DFT results

| Compound | Symmetry | System | Functional | Remark | Electron affinity (EA) [eV] | experiment |
|---|---|---|---|---|---|---|
| (110) GaAs surface | - | film 8.0 angstroms in thickness | DFT-HSE06 | - | 3.7 | electron affinity = 4.07 eV (single crystal, (110) face, photoelectric threshold minus gap) |
| Mg4ZnO5 | - | (100) film, about 13 Å thick ({211} on the underlying cubic axes), with Sn for the outermost Mg | DFT-PBEsol | - | 4.3 | - |
| ZnO | F-43m | (110) surface, 4.9 Å film | DFT-PBE | - | 4.4 | ZnO (wurtzite, P63mc): electron affinity = 4.35 eV |
| ordered Sc0.5Al0.5N | - | (11-20) film, ~8 Å thick ({110} of the parent cubic lattice), outermost Al replaced by Ga | DFT-PBE | - | 3.1 | - |
| CuPt-ordered InGaP2 | R3m | (11-20) surface, 7.9 Å film | DFT (LDA) | - | 4.3 | - |
| (110) zinc blende ZnS surface | F-43m, No. 216 | film 15.1 angstroms in thickness | DFT-PBE | - | 3.6 | electron affinity = 3.8 eV ((110) face, photoemission ionisation energy minus band gap) |
| GaBP2 | P3m1 | (11-20) surface, 7.0 Å film | PBE+D3(BJ) | - | 4.3 | - |
| InSbSe3 | R3m | sheet, 2 layers | PBE+D3(BJ) | doubtful | 4.5 | - |
| litharge (PbO) | - | sheet, 2L | DFT (LDA) | - | 2.5 | - |
| (11-20) Al2CO surface | P-6m2, No. 187 | film 8.7 angstroms in thickness | DFT-PBE | - | 2.9 | - |
| (110) ZrSiO4 surface | I41/amd, No. 141 | film 9.4 angstroms in thickness | HSE06@PBE | - | 2.7 | - |
| (100) CuAgO surface | P4322, No. 95 | film 4.4 angstroms in thickness | DFT-PBEsol | - | 5.1 | - |
| (100) ZnCd4S3Se2 surface | Imm2, No. 44 | film 8.2 angstroms in thickness | DFT-r2SCAN | - | 4.0 | - |
| Ge2Sb4Se3Te5 | - | neutral Te vacancy (site 1 of 5) in a sheet, 28-atom cell | HSE06@PBE | doubtful | 5.1 | - |
| orthorhombic GeS | Pnma | sheet, 2 layers | rev-vdW-DF2 | - | 3.7 | GeS (Pnma): electron affinity = 4.11 eV (photoemission ionisation energy minus band gap) |
| (110) antifluorite Na2Se surface | - | film 4.8 angstroms in thickness | DFT-r2SCAN | - | 1.9 | - |